## BaMnNbO5 (P-1, #2)
r2SCAN+U results
calculated minimum direct band gap: 1.71 eV

## SrRuO4 (Pbcm, #57)
r2SCAN meta-GGA results
calculated VBM–CBM gap: 0.00 eV

## K9Co7O16 (P2, #3)
r2SCAN+U results
ΔE vs. competing phases: 58 meV atom⁻¹

## BaNi3Se4 (I-42m, #121)
r2SCAN meta-GGA results
magnetic moment per atom: 0.12 μB/atom

## Sc2ZrO5 (C2/c, #15)
r2SCAN meta-GGA results
magnetic moment per atom: 0.00 μB/atom

## MnGa4 (Im-3m, #229)
r2SCAN+DMFT at 600 K with a fixed double counting, paramagnetic results
paramagnetic DMFT band gap: 0.0 eV
largest instantaneous local magnetic moment along one axis from DMFT: 1.99 μB
maximum persistent local moment μ_loc (one Cartesian component, paramagnetic DMFT): 0.62 μB
lab value: band gap 0 eV (a metal, no gap)

## Y3FeC (Cmcm, #63)
DFT (PBEsol) results
maximum on-site magnetic moment: 1.55 μB
net magnetization: 0.00 T
absolute spin polarisation at the Fermi level: 0.00 %
energetic preference for ferromagnetism over the lowest-lying alternative ordering: -21 meV per magnetic atom

## IrMo3Te5 (C2/m, #12)
r2SCAN+rVV10 results
E_form: -0.22 eV per atom

## magnesium silicon phosphide (P21/c, #14)
r2SCAN meta-GGA results
calculated VBM–CBM gap: 0.94 eV
lab value: MgSiP2 (chalcopyrite, I-42d): band gap 2.03 eV (298 K, pseudodirect, E perpendicular to c, photoconductivity)

## CaLa2Fe3C6 (Amm2, #38), (131)-oriented surface
r2SCAN meta-GGA results
specific surface energy: 1.29 J/m2

## Sc2SbTe3 (P4mm, #99)
r2SCAN+rVV10 results
magnetic moment per atom: 0.00 μB/atom

## rubidium fluorosilicate (Fm-3m, #225)
r2SCAN+rVV10 results
mass density: 3.63 g/cm3
cohesion energy: 4.74 eV per atom
lab value: density 3.332 g/cm³ (293 K)

## MnCo2B (Immm, #71)
r2SCAN meta-GGA results
bulk elastic modulus: 192 GPa

## Ba3Zn3N4 (P-1)
r2SCAN meta-GGA results
mass density: 5.30 g/cm3
ΔE vs. competing phases: 139 meV atom⁻¹
cohesion energy: 3.37 eV per atom

## Sc6MnNi (P-4, #81)
r2SCAN meta-GGA results
maximum on-site magnetic moment: 3.71 μB
net magnetization: 0.00 T
absolute spin polarisation at the Fermi level: 0.00 %
energetic preference for ferromagnetism over the lowest-lying alternative ordering: -8 meV per magnetic atom

## NbSeO4 (Pnma, #62)
HSE06+D3 results
calculated minimum direct band gap: 3.38 eV
mass density: 4.70 g/cm3